formula  space group  case  theory  remark  highest zone-center phonon [cm⁻¹]  measured
orthorhombic CdP<sub>2</sub>  -  -  PBEsol  without LO-TO splitting  460  CdP2 (P43212): highest zone-centre phonon 465.7 cm⁻¹ (single crystal, infrared reflectance)
tetragonal CdAg<sub>2</sub>SiSe<sub>4</sub>  I-42m, No. 121  -  LDA  without LO-TO splitting  406  -
hexagonal SnCuZr  P6<sub>3</sub>mc, No. 186  ε<sub>biax</sub> = +1.5% in the (0001) plane  LDA  without LO-TO splitting  206  -
orthorhombic PdV<sub>2</sub>Si<sub>2</sub>  Immm, No. 71  -  PBEsol  without LO-TO splitting  520  -